{"compound": "Sn6SiO8", "space_group": "P63mc", "system": "-0.8% biaxial strain parallel to (0001)", "expt.": "unstrained Sn6SiO8 (P63mc): volume 18.77 Å³/atom (diffraction)", "method": "DFT (PBEsol)", "average volume per atom [Å³ per atom]": 17.7}
{"compound": "Sr2CP2Cl2", "space_group": "C2/m", "system": "-1% biaxial strain parallel to (001)", "method": "DFT (PBE)", "average volume per atom [Å³ per atom]": 27.4}
{"compound": "In3BN4", "space_group": "Cmc21", "method": "DFT (LDA)", "average volume per atom [Å³ per atom]": 12.2}
{"compound": "MgZn3O4", "space_group": "P3m1", "system": "-1.6% biaxial strain in the (0001) plane", "method": "rigid-ion Morse (force field)", "average volume per atom [Å³ per atom]": 11.6}
{"compound": "HfZrGeSnO8", "space_group": "I-4", "method": "SevenNet-0 (machine-learned potential)", "average volume per atom [Å³ per atom]": 11.3}
{"compound": "SnSi3", "space_group": "P-4m2", "system": "-3% biaxial strain parallel to (001)", "method": "DFT (PBE)", "average volume per atom [Å³ per atom]": 23.0}
{"compound": "NiS", "space_group": "Fm-3m", "system": "+1% biaxial strain in the (001) plane", "expt.": "unstrained NiS (R3m): volume 14.02 Å³/atom (diffraction)", "method": "DFT (r2SCAN)", "average volume per atom [Å³ per atom]": 13.2}
{"compound": "rock salt ScAs", "expt.": "volume 20.39 Å³/atom (diffraction)", "method": "DFT (PBE)", "average volume per atom [Å³ per atom]": 20.6}
{"compound": "Cd3STe2", "space_group": "I4/mmm", "method": "PET-MAD-S 1.6 (machine-learned potential)", "average volume per atom [Å³ per atom]": 25.9}
{"compound": "PbCd4Se5", "space_group": "Imm2", "method": "DFT (LDA)", "average volume per atom [Å³ per atom]": 29.1}
{"compound": "CsSnI2Br perovskite", "space_group": "P4/mmm", "method": "PET-MAD-S 1.6 (machine-learned potential)", "average volume per atom [Å³ per atom]": 45.1}
{"compound": "GeBi2Sb2Te7", "space_group": "P-3m1", "system": "+1% biaxial strain parallel to (0001)", "method": "rev-vdW-DF2", "average volume per atom [Å³ per atom]": 32.7}